| crystal | space group | expt. | theory | remark | result |
|---|---|---|---|---|---|
| scheelite-type gadolinium lithium fluoride | - | - | BEEF-vdW | - | theoretical minimum vertical gap between the valence and conduction bands 4.56 eV |
| orthorhombic calcium metatantalate | - | - | PBE0 | - | ε_∞ 4.22 |
| ZnHoCsTe3 | Cmcm, No. 63 | band gap = 2.12 eV (orthorhombic, approximate) | PBE0 | 4f levels left out | theoretical energy gap 2.8 eV |
| CaZn2P2 | P-3m1 | - | GGA-PBE | - | enthalpy of formation -0.7 eV per atom |
| rock salt ytterbium arsenide | - | - | OFR2 | - | net magnetic moment μ 0.0 μ_B/atom |
| demicheleite-(I) (bismuth sulfide iodide) | - | a = 8.513, b = 4.176, c = 10.262 Å (powder X-ray diffraction, on the paper's own axes) | r2SCAN+D4 | - | a-axis length 8.653 angstrom; b-axis length 4.181 angstrom; lattice parameter c 10.430 angstrom |
| CsCl-type AgLa | Pm-3m, No. 221 | a = 3.76 Å (diffraction) | HSE | - | a-axis length 3.842 angstrom |
| barium nickel fluoride | Cmc21, No. 36 | - | r2SCAN+U | - | enthalpy of formation -3.3 eV per atom |
| cubic SrF2 | Fm-3m | refractive index = 1.4316 (at 1319 nm) | B3LYP | of the electrons alone, at long wavelengths | refractive index n 1.44; double refraction 0.000 |
| nickel chromite | Fd-3m, No. 227 | formation enthalpy = -1375.7 kJ/mol, or -2.0369 eV/atom (cubic, 298 K) | r2SCAN0 | - | enthalpy of formation -2.4 eV per atom |
| lithium azide | C2/m, No. 12 | - | PBE+D3 | - | shear modulus of a randomly oriented polycrystal 14.8 GPa; E_iso 39.5 GPa; Poisson coefficient ν in the isotropic approximation 0.332; single-crystal elastic constant C11 68.4 GPa; single-crystal elastic constant C12 21.0 GPa; single-crystal elastic constant C13 16.2 GPa |
| AlH3 | R-3c | optical gap = 3.72 eV (powder, UV-vis diffuse reflectance absorption edge) | PBE0 | - | theoretical minimum vertical gap between the valence and conduction bands 4.38 eV |